zinc-blende ZnS (F-43m), uniaxial strain ε = +1.6% along [001] by PBE0@PBE -> calculated Eg (direct) 3.852 eV; vs measured: unstrained ZnS (sphalerite, F-43m): band gap 3.6 eV
cubic zirconia (Fm-3m) by HSE06@PBE -> calculated Eg (direct) 5.730 eV; vs measured: ZrO2 (monoclinic, P21/c): smallest direct gap 5.3 eV (electron energy loss spectroscopy)
WSSe (P-3m1) by GFN1-xTB (tight binding) -> calculated Eg (direct) 1.057 eV; vs measured: WSSe (alloy, P63/mmc): optical gap 1.77 eV (1 layer, micro-photoluminescence peak)
AlInSb2 (P-4m2), shear strain of +4.5% between the [001] and [110] directions by HSE06@PBE -> calculated Eg (direct) 1.168 eV
Zr2GeSiO8 (P-4m2) by DFT (LDA) -> calculated Eg (direct) 4.985 eV
Mg2HgSeTe2 (P3m1), +1.2% equibiaxial strain in (0001) by GW (G0W0 from PBE) -> calculated Eg (direct) 0.864 eV
rubidium fluoride (Fm-3m), uniaxial strain ε = +2% along [110] by GW (G0W0 from PBE) -> calculated Eg (direct) 9.493 eV; vs measured: unstrained RbF (Fm-3m): band gap 10.4 eV
HfSi3C4 (P3m1) by GFN1-xTB (tight binding) -> calculated Eg (direct) 1.312 eV
Ga4TeSe3 (P3m1), +1% equibiaxial strain in (0001) by HSE06@PBE -> calculated Eg (direct) 0.829 eV
magnesium silicon nitride (R3m), keeping the MgGeN2 lattice by HSEsol -> calculated Eg (direct) 2.212 eV; vs measured: MgSiN2 (Pna21): smallest direct gap 6.35 eV (film, optical transmittance)
GaAgK2F6 (Fm-3m) by SCAN -> calculated Eg (direct) 2.555 eV
monoclinic GaInO3 by HSE06@PBE -> calculated Eg (direct) 2.740 eV; vs measured: band gap 3.3 eV (β-Ga2O3 type, approximate)
PtSnS3Se, two-dimensional (2D) nanosheet, uniaxial strain εxx = +3%, x ∥ shortest lattice vector by PBE0@PBE -> calculated Eg (direct) 3.121 eV
AlIn3O6 (R3), (0001)-plane biaxial strain: -3.6%, cell clamped out of plane by PBE+D2 -> calculated Eg (direct) 2.396 eV
PbO, sheet, -2.4% uniaxial strain in its plane, at right angles to a shortest lattice vector by DFT (PBE) -> calculated Eg (direct) 2.883 eV
lutetium tantalate (P-4m2) by DFT (r2SCAN) -> calculated Eg (direct) 3.331 eV
CdSnO2 (Pm) by DFT (r2SCAN) -> calculated Eg (direct) 1.784 eV
SnWO5 (I4mm), at 6 GPa by HSE06@PBE -> calculated Eg (direct) 4.244 eV
PtSSe, two-dimensional (2D) nanosheet by DFT (r2SCAN) -> calculated Eg (direct) 1.882 eV
Ba2NF (P-3m1), +3% biaxial strain in the (0001) plane by HSE06@PBE -> calculated Eg (direct) 2.619 eV
aluminum phosphate (P3_121), keeping the AlAsO4 lattice by PBE+D3(BJ) -> calculated Eg (direct) 5.502 eV
Mg2Ge (Fm-3m), on the lattice of Mg2Sn by PBE0@PBE -> calculated Eg (direct) 1.227 eV; vs measured: unstrained Mg2Ge (fluorite, Fm-3m): smallest direct gap 1.6 eV (Γ15 to Γ1 transition, from optical spectra)
Pb2BiLiO6 (R3) by r2SCANh -> calculated Eg (direct) 2.110 eV
Sr2TiPbO6 (P4/mmm) by hybrid DFT (HSE06) -> calculated Eg (direct) 2.005 eV